Formula  Symmetry  System  expt.  Theory  Remark  Result
Pb2CrO4  I4/mmm  on the lattice of Ba2CrO4  -  PBEsol  -  lowest optical phonon at the zone centre (negative if imaginary) -104.5 cm⁻¹
Ga2Cu4Pt5Ni  C2/m  external pressure of 8 GPa  -  MACE-MPA-0 (machine-learned potential)  -  volume 13 Å³/atom
Cs2K2OAt2  I4/mmm  on the lattice of Cs2Rb2OAt2  -  PBE0  without LO-TO splitting  highest zone-center phonon 283 cm-1
LiKTe  P-6m2  -  -  PBEsol  -  elastic constant C33 30.44 GPa; elastic constant C44 8.53 GPa; Poisson's ratio (Hill average) 0.237; longitudinal speed of sound in a polycrystal 3.407 km/s; transverse speed of sound in a polycrystal 2.000 km/s; elastic Debye temperature 210.6 K
AlNiPt2  P4/mmm  -  -  PBEsol  -  lowest optical phonon at the zone centre (negative if imaginary) 85.98 cm⁻¹
RhHfLiGe  F-43m  -  -  PET-OMAD-S (machine-learned potential)  -  volume 15 Å³/atom
Al4GaInN3P3  Cm  +3% [100] uniaxial strain  -  r2SCAN  -  lattice constant a 19.10 Å; lattice constant b 3.523 Å; lattice constant c 5.715 Å; density 3.691 g/cm³; mean distance to the nearest neighbour 2.054 Å; shortest distance from In to its first shell of neighbours 2.211 Å
Pb2CdS3  Immm  using the MgPb2S3 cell parameters  -  HSE06  -  calculated smallest direct gap 1.714 eV
GaTaMnC  P-3m1  -  -  r2SCAN  -  lowest optical phonon at the zone centre (negative if imaginary) 75.23 cm⁻¹
ordered InP0.6As0.4  Imm2  -  -  LDA  -  formation energy -0.2 eV/atom
In3NiLa4  Pmm2  -  -  PBEsol  -  density of states within about 0.2 eV of the Fermi level 0.972 states/eV per atom
Ir2TaScCa  I-4m2  -  -  OFR2  -  formation energy -0.6 eV/atom
Ni2La2O3N  Fmmm  -  -  r²SCAN+rVV10  -  density of states within about 0.2 eV of the Fermi level 0.259 states/eV per atom; spin polarisation near the Fermi level -49.15 %; largest spin moment on one atom 0.696 μB
Hf3ZnAl2  P4/mmm  -  -  PBEsol  -  density of states within about 0.2 eV of the Fermi level 0.804 states/eV per atom; shear modulus (Hill average) 51.30 GPa; Young's modulus (Hill average) 134.4 GPa; elastic constant C11 165.7 GPa; elastic constant C12 96.38 GPa; elastic constant C13 96.51 GPa
BiLi2AsO6  C2  -  -  PBEsol  -  mean electronic relative permittivity 4.240; long-wavelength refractive index (mean over directions) 2.059
TiHf5S6  P-62m  +2% biaxial (0001) strain at constant perpendicular cell length  -  PBEsol  -  lowest optical phonon at the zone centre (negative if imaginary) 122.1 cm⁻¹
ZnSc2Hf3  P4/mmm  -  -  PET-OMat-S (machine-learned potential)  -  bulk modulus 81 GPa
Ga2PdPt3Y2  P3m1  -  -  PBEsol  -  density of states within about 0.2 eV of the Fermi level 0.500 states/eV per atom; shear modulus (Hill average) 46.76 GPa; Young's modulus (Hill average) 126.1 GPa; elastic constant C11 209.9 GPa; elastic constant C12 133.5 GPa; elastic constant C13 93.03 GPa
InGa2N2As  Imm2  +1.5% biaxial strain in the (001) plane, other dimensions held  -  r2SCAN  -  lowest optical phonon at the zone centre (negative if imaginary) 74.12 cm⁻¹
CdPt5  P4/mmm  -  -  MACE-MPA-0 (machine-learned potential)  -  elastic constant C44 74.53 GPa; Poisson's ratio (Hill average) 0.377; longitudinal speed of sound in a polycrystal 3.908 km/s; transverse speed of sound in a polycrystal 1.738 km/s; elastic Debye temperature 230.7 K
ordered Hf0.5Ti0.5O2  I41/amd  -  -  r2SCAN  -  shear modulus (Hill average) 48.64 GPa; Young's modulus (Hill average) 135.7 GPa; elastic constant C11 353.4 GPa; elastic constant C12 137.3 GPa; elastic constant C13 141.2 GPa; elastic constant C33 387.0 GPa
Ir3Cu3V2  P-6m2  -  -  PBEsol  -  lowest optical phonon at the zone centre (negative if imaginary) 80.99 cm⁻¹; resistivity from phonons at 300 K (in the basal plane) 43.86 μΩ cm; resistivity from phonons at 300 K (along c) 25.71 μΩ cm; electron-phonon coupling constant λ 0.352; electrons' mean free path at 300 K 4.594 nm
NiFeP  P-62m  applied [11-20]–[0001] shear of +5.4%  -  PBEsol  -  lowest optical phonon at the zone centre (negative if imaginary) 115.4 cm⁻¹
Ba3Be3AsP2H3  R3  -  -  WC  doubtful: it includes the strain energy of another functional's geometry  energy of mixing from BaBePH and BaBeAsH in the P3m1 structure 0.263 meV/atom
AuGeAs  R3m  -  -  PBEsol  -  lowest optical phonon at the zone centre (negative if imaginary) 66.53 cm⁻¹
tetragonal CuSrO2  -  -  CuSrO2 (Cmcm): highest zone-centre phonon = 580 cm⁻¹ (single crystal, polarized far-infrared reflectivity fit)  vdW-DF-cx  without LO-TO splitting  highest zone-center phonon 517 cm-1
LaH2I  R-3m  applied [11-20]–[1-100] shear of +3%  -  TASK  -  calculated smallest direct gap 3.659 eV
alpha-Ti  P63/mmc  +1% [11-20] uniaxial strain  -  LDA  -  lowest optical phonon at the zone centre (negative if imaginary) 100.0 cm⁻¹
arsenopyrite-type FeSbS  -  -  -  mTASK  -  calculated band gap 0.9 eV
zinc blende ZnTe  -  applied [110]–[001] shear of +4.5%  unstrained ZnTe (cubic, F-43m): band gap = 2.26 eV (300 K)  HSE06  -  calculated band gap 2.1 eV
NiSi2P3  Imm2  +2% uniaxial strain along [100]  -  MACE-MPA-0 (machine-learned potential)  -  energy relative to the unstrained cell 1.570 meV/atom; uniaxial stress, positive in tension 1.468 GPa
Cu2GeSTe2  Imm2  -1.5% [001] uniaxial strain  -  r2SCAN  -  volume 24 Å³/atom